Calculated properties

[HSE06] Ba2GdBiO6 (space group Fm-3m): calculated bandgap energy = 3.70 eV
[r²SCAN+rVV10] RbAuSe (rubidium gold selenide) (space group Cmcm): calculated bandgap energy = 2.11 eV
[HSE06] AsPSSn (space group Pmn21): calculated bandgap energy = 0.95 eV
[HSE06] BiI2LaO2 (space group P4mm): calculated bandgap energy = 2.35 eV
[r2SCAN] CaIrPtB2 (calcium iridium platinum boride) (space group F222): calculated bandgap energy = 0.00 eV
[HSE06] BaCd2P2 (barium cadmium phosphide) (space group I4/mmm): calculated bandgap energy = 0.70 eV [experiment: BaCd2P2 (P-3m1): band gap = 1.46 eV (powder, photoluminescence)]
[HSE06] Ca2FN (space group I41/amd): calculated bandgap energy = 2.82 eV
[HSE06] RbBa2Ta3O10 (rubidium barium tantalum oxide) (space group I4mm): calculated bandgap energy = 1.95 eV